DFT results

At the BEEF-vdW level, AgNi2Co3 (space group P-6m2, hexagonal) shows a magnetic moment per atom of 1.04 μB per atom.
At the r²SCAN+rVV10 level, a (110)-oriented LaSb surface (space group P4/mmm, tetragonal) (t_film = 8.8 Å) (remark: doubtful) shows a mean density of states in a window of roughly ±0.2 eV centred on EF of 0.426 states/eV per atom.
At the BEEF-vdW level, a (10-10)-oriented Al3PdRh2Hf3 surface (space group P-62m, hexagonal) (t_film = 6.2 Å) shows a mean density of states in a window of roughly ±0.2 eV centred on EF of 1.001 states/eV per atom.
According to WC, a (101)-oriented Cu2PdY3 surface (space group P4/mmm, tetragonal) (t_film = 9.8 Å) has a WF of 3.45 eV.
At the HISS level, a (10-10)-oriented SrRa2Po3 surface (space group P-3m1, trigonal) (t_film = 13.1 Å) (remark: doubtful: the cell's symmetry or starting geometry may have kept it from a lower structure) shows a computed minimum direct band gap of 1.312 eV.
At the r2SCAN level, Sn4InTl3Ti4 (space group Cm, monoclinic) shows a cell volume per atom of 21.5 Å³/atom.
According to HSE06, a (11-20)-oriented Zn4HgSeTe4 surface (space group R3m, rhombohedral) (t_film = 8.6 Å) has a computed minimum direct band gap of 2.191 eV.
At the HSE06 level, the (010) surface of HfNb2P (space group Cmcm) (9.8 Å film) shows a WF of 3.74 eV.
According to HISS, the (11-20) surface of CsCrSe2 (space group R-3m) (5.8 Å film) has a magnetic moment per atom of 0.75 μB per atom.
According to r2SCAN, a neutral cesium antisite on the rubidium site (CsRb) in Au3Rb2CsAs2 (space group R-3m, rhombohedral) (32-atom supercell, elemental reference states) has a formation enthalpy of 0.01 eV.
According to r2SCAN, a neutral molybdenum antisite on the niobium site (MoNb) in MoNbO4 (space group I-4m2, tetragonal) (supercell size: 30 atoms) has an average outward displacement of the defect's nearest neighbors of 0.008 angstrom and a largest host-atom relaxation distance of 0.078 angstrom.
According to r2SCAN, a (010)-oriented MnHfO4 surface (space group P2/c, monoclinic) (t_film = 10.3 Å) (remark: not the ground state) has a max. atomic spin moment ms of 2.555 μ_B.
At the HSE06 level, a (100)-oriented BaBF5 surface (space group Pmn21, orthorhombic) (t_film = 7.4 Å) shows a surface energy σ of 0.35 J/m².
At the r2SCAN level, a (100)-oriented In4GeS3 surface (space group Pmmn, orthorhombic) (t_film = 8.3 Å) shows a surface energy σ of 0.37 J/m².
According to vdW-DF3-opt1, Sn8Au2NiCo (space group I4/mmm, tetragonal) has a mean density of states in a window of roughly ±0.4 eV centred on EF of 0.496 states/eV per atom.
At the PBEsol level, PtGeSe (space group Pca21) shows a computed band gap of 0.42 eV.
According to MEAM (force field), MnFe5Ni (space group R3m) has an elastic constant C44 of 37.02 GPa and a Voigt-Reuss-Hill Poisson ratio ν_VRH of 0.370.
At the r²SCAN+rVV10 level, TiNi (space group Pnma, orthorhombic) shows a cell volume per atom of 13.2 Å³/atom. When TiNi (P21/m) is measured, the volume is 13.70 Å³/atom (diffraction).
At the PBEsol level, the (010) surface of In2Ga2As3Sb (space group Cm) (6.3 Å film) shows an E_vac − E_CBM of 4.70 eV.
According to PET-OMat-S (machine-learned potential), the (100) surface of CoSn2 (space group I4/mcm) (12.6 Å film) has a surface energy σ of 0.71 J/m².
According to HSE03, a neutral Zn-on-Ga antisite (4-fold site) in ZnGa5O8 (space group I-4m2) (28-atom cell) has a mean density of states in a window of roughly ±0.4 eV centred on EF of 0.040 states/eV per atom.
At the HSE12 level, a (10-10)-oriented Na2KCsTe2 surface (space group P-3m1, trigonal) (t_film = 18.5 Å) shows a computed minimum direct band gap of 2.226 eV.
According to LAK, a neutral In vacancy in Zr3InN (space group Cmcm) (30-atom cell, from the pure elements) (remark: doubtful: it includes the strain energy of another functional's geometry) has a formation enthalpy of 2.58 eV.
At the HISS level, BaPdIn (space group P-62m) shows a computed band gap of 0.00 eV.